Computed values

1. sodium niobate (NaNbO3) (R3m): DFT-PBE V/N 13 Å3/atom [observed: NaNbO3 (Pbcm): volume 11.92 Å³/atom (diffraction)]
2. ThCr2Si2-type PrCo2Si2 (I4/mmm), (001)-plane biaxial strain: -1.6%: DFT-PBE (remark: doubtful: the cells may be in different spin or electronic states, so their differences needn't come from the stated change) V/N 15 Å3/atom